Calculated properties

CuPt-ordered InP0.5As0.5
functional: DFT-PBE
mean atomic volume: 28.0 Å3/atom

Ti3Al5 in Pmmm, +1% uniaxial strain parallel to [100]
functional: DFT-PBEsol
mean atomic volume: 15.7 Å3/atom

fcc titanium
functional: DFT (LDA)
mean atomic volume: 16.0 Å3/atom
experimental value: Ti (P63/mmc): volume 17.66 Å³/atom (diffraction)

BaAg2As2 in I4/mmm, +4.5% uniaxial strain parallel to [100]
functional: PET-MAD-S 1.6 (machine-learned potential)
mean atomic volume: 24.0 Å3/atom
experimental value: unstrained BaAg2As2 (I4/mmm): volume 23.02 Å³/atom (295 K, diffraction)

Co4GeSi3 in R3, at 2.5 GPa
functional: GFN1-xTB (tight binding)
mean atomic volume: 11.4 Å3/atom

Sn2GePb5 in P3m1, +0.75% uniaxial strain parallel to [0001]
functional: PET-OMat-S (machine-learned potential)
mean atomic volume: 39.4 Å3/atom

BiSbTe3 in R3m, pressure: 8 GPa
functional: PET-MAD-S 1.6 (machine-learned potential)
remark: doubtful: it relaxed to a cell whose proportions differ from the given one's by over 8%
mean atomic volume: 28.6 Å3/atom

Zr2GeSiO8 in I-4
functional: PET-OMat-S (machine-learned potential)
mean atomic volume: 10.4 Å3/atom

Cu2NiBi in Fm-3m
functional: optB88-vdW
mean atomic volume: 15.8 Å3/atom

zinc-blende copper(I) bromide, +1% uniaxial strain parallel to [111]
functional: DFT-PBEsol
mean atomic volume: 21.8 Å3/atom
experimental value: unstrained CuBr (F-43m): volume 23.03 Å³/atom (diffraction)

cubic perovskite KMnF3 in Pm-3m, -1% biaxial strain in the (001) plane
functional: PET-OMat-S (machine-learned potential)
mean atomic volume: 15.3 Å3/atom
experimental value: unstrained KMnF3 (Pm-3m): volume 14.66 Å³/atom (190 K, diffraction)

ZrGeSi4N8 in Pm
functional: DFT-PBEsol
mean atomic volume: 11.8 Å3/atom